First-principles data

- ordered Mg₀.₅Zn₀.₅O (space group P3m1, #156), +1.5% [112̄0] uniaxial strain: PBEsol (remark: without LO-TO splitting) highest phonon wavenumber at q = 0 (without LO–TO splitting) 535 cm⁻¹
- As₈OsRu₃ (space group C2/m, #12): PET-OMat-S (machine-learned potential) bulk modulus B0 156 GPa
- PdSbSc (space group F4̄3m, #216), at the lattice parameters of ScNiSb: LDA theoretical lowest direct band-gap energy E_dir 1.605 eV
- CuAlMo2S8 (space group P2): r²SCAN average S-site bond length (3 nearest neighbors) 2.387 Å
- HfS₈Sn₃ (space group C2/m, #12), biaxially strained by +1% in the (100) plane: PBE+D3(BJ) conduction-band effective mass 0.47 m₀
- WMo2Si6 (space group C222), +1.6% uniaxial strain along [010]: TPSS cell volume per atom 13 Å3/atom
- ClHNa₂ (space group R3̄m, #166), biaxially strained by -0.8% in the (0001) plane: PBEsol (remark: without LO-TO splitting) highest phonon wavenumber at q = 0 (without LO–TO splitting) 664 cm⁻¹
- AsIn₃PSb (space group P3m1, #156): PET-OMAD-S+D3(BJ) (machine-learned potential) lowest Γ-point phonon frequency excluding acoustic modes (imaginary reported as negative) 29.40 cm⁻¹
- CaCuP (space group P6₃/mmc, #194), biaxially strained by -1.5% in the (0001) plane: r²SCAN cell volume per atom 18 Å3/atom
- GeSb₂Se₄, isolated sheet: rev-vdW-DF2 heat of formation -0.2 eV atom⁻¹
- CuTi (space group Pmma, #51): PBEsol magnetic moment 0.0 μB per atom
- CrLuO₃ (space group Pnma, #62), biaxially strained by +2% in the (001) plane: PBEsol (remark: not the ground state) longest center-to-vertex distance in the Lu coordination polyhedron 2.670 Å, out-of-plane strain ε⊥ for the (001) orientation -1.889 %
- B₄FeNi₃ (space group Cm, #8): r²SCAN density of states N(E) averaged over approximately EF ± 0.2 eV 0.329 states/eV per atom, spin polarisation in the vicinity of the Fermi level -11.59 %, largest single-site spin moment (m_max) 1.487 Bohr magnetons
- As₂Pd₂SrZr (space group R3m, #160): PBEsol density of states N(E) averaged over approximately EF ± 0.2 eV 0.119 states/eV per atom
- La2C3 (space group I-43d), -0.8% biaxial strain in the (001) plane: PET-MAD-S 1.6 (machine-learned potential) cell volume per atom 17 Å3/atom [measured: unstrained La2C3 (I-43d): volume = 17.14 Å³/atom (diffraction)]
- rhodochrosite (CMnO₃), biaxially strained by -1% in the (101̄0) plane: r²SCAN (remark: doubtful) harmonic mean of the directional hole effective masses 3.700 m₀
- CoNa₂O₄Sn (space group C2/m, #12), biaxially strained by +2% in the (001) plane: r²SCAN largest single-site spin moment (m_max) 2.583 Bohr magnetons, total energy per atom referenced to zero strain 5.844 meV atom⁻¹, average in-plane normal stress (+ tensile, − compressive) 3.993 GPa
- Bi₂EuO₉Ta₂ (space group Aea2, #41): PBE+U magnetic moment 0.5 μB per atom
- C₂Ge₂NbSi₃ (space group P3m1, #156): rev-vdW-DF2 heat of formation 0.2 eV atom⁻¹
- PtSn₂Te₆ (space group P3̄m1, #164): PBE (remark: doubtful) density of states N(E) averaged over approximately EF ± 0.2 eV 0.484 states/eV per atom
- ordered NbSi₁.₅Ge₀.₅C₂ (space group R3m, #160): rev-vdW-DF2 density of states N(E) averaged over approximately EF ± 0.2 eV 0.504 states/eV per atom
- ordered Si₀.₅Ge₀.₅ (space group Pmm2, #25), biaxially strained by +3% in the (001) plane: rev-vdW-DF2 (remark: doubtful) total energy per atom referenced to zero strain 15.92 meV atom⁻¹
- KNbO₃ (space group Amm2, #38): PBEsol unit-cell parameter a 3.963 Å, cell parameter along the b axis 5.681 Å, lattice parameter c 5.698 Å, theoretical density 4.660 g/cc, mean nearest-neighbor separation 2.078 Å [measured: a = 4.007 Å (perovskite, on the paper's own axes), density = 4.64 g/cm³ (rhombic)]
- Ti5Ga4 (space group P63/mcm), +2% uniaxial strain along [0001]: optB88-vdW density of states N(E) averaged over approximately EF ± 0.4 eV 1.109 states/eV per atom
- CaS₂TeZn₂ (space group Imm2, #44): MACE-MPA-0 (machine-learned potential) cell volume per atom 27 Å3/atom
- enargite AsCu₃S₄: PBEsol+D3(BJ) cell volume per atom 17 Å3/atom [measured: volume = 18.37 Å³/atom (diffraction)]
- BaNbO₆SrZr (space group F4̄3m, #216): PBE density of states N(E) averaged over approximately EF ± 0.2 eV 0.219 states/eV per atom
- Ba₂LaNbO₆ (space group C2/m, #12), +1.5% [001] uniaxial strain: PET-OMAD-S (machine-learned potential) total energy per atom referenced to zero strain 1.577 meV atom⁻¹, σ (uniaxial, tension positive) 2.131 GPa
- Co₃Ni₄Si₄ (space group P3m1, #156): MACE-MPA-0 (machine-learned potential) bulk modulus B0 199 GPa
- 2H-WSSe (space group P63mc): PBE+D3(BJ) theoretical density 8.793 g/cc, mean nearest-neighbor separation 2.452 Å
- MgO₃Si (space group R32, #155), +1.2% [11̄00] uniaxial strain: HSE06@PBE theoretical lowest direct band-gap energy E_dir 6.880 eV [measured: unstrained MgO3Si (enstatite, Pbca): band gap = 8.8 eV (300 K, normal-incidence specular reflectance)]
- rutile-type F₂Mg, Pnnm starting model: PBE theoretical density 3.035 g/cc, mean nearest-neighbor separation 2.016 Å, unit-cell parameter a 4.696 Å, lattice parameter c 3.091 Å, smallest separation between any magnesium atom and another atom 2.016 Å [measured: density = 3.18 g/cm³ (Irtran-1), a = 4.621, c = 3.052 Å (rutile)]